DFT results

rutile VO2 (space group P42/mnm), +2% uniaxial strain along [001], other dimensions held; r2SCAN+rVV10; theoretical band gap 0.0 eV [lab value: unstrained VO2 (monoclinic M): band gap 0.7 eV (approximate, insulating low-temperature phase)]
wurtzite cadmium monosulfide (space group P63mc, hexagonal); r²SCAN; theoretical band gap 1.4 eV [lab value: band gap 2.5 eV (wurtzite)]
W2MoTe6, isolated sheet; SCAN; theoretical band gap 1.3 eV
tetragonal sodium bismuth disulfide (NaBiS2) (space group I41/amd, tetragonal), biaxially strained by +1% in the (001) plane; HSE06@PBE; theoretical band gap 1.2 eV [lab value: NaBiS2 (alloy, Fm-3m): band gap 1.4 eV (nanostructure, optical absorption)]
tetragonal BaSrZr2O6 (space group P4/mmm, tetragonal); HSE03; theoretical band gap 4.5 eV
orthorhombic ZrTiNiSi3 (space group Amm2, orthorhombic); r²SCAN; theoretical band gap 0.0 eV
SnSi3 (space group Pmma), +1.5% uniaxial strain along [010]; WC; theoretical band gap 0.0 eV
tetragonal TaNbO5 (space group I4mm, tetragonal); PBEsol; theoretical band gap 1.3 eV